First-principles data

r2SCAN+D3(BJ) gives C5H10N10O2 (P-1, no. 2) (remark: doubtful: the cell isn't fully relaxed) an average volume per atom of 10.1 Å^3/atom. In experiments on it, the volume is 10.41 Å³/atom (100 K, diffraction).
r2SCAN meta-GGA gives Cu6AgAuZn4 (I4/mmm) an average volume per atom of 13.1 Å^3/atom.
rMS-RPBEl predicts that RuH3 (Pm-3m) has an average volume per atom of 5.5 Å^3/atom.
SevenNet-l3i5+D3(BJ) (machine-learned potential) predicts that GaB4As3PSb (P1) (+2% biaxial strain in the (100) plane) has an average volume per atom of 15.5 Å^3/atom.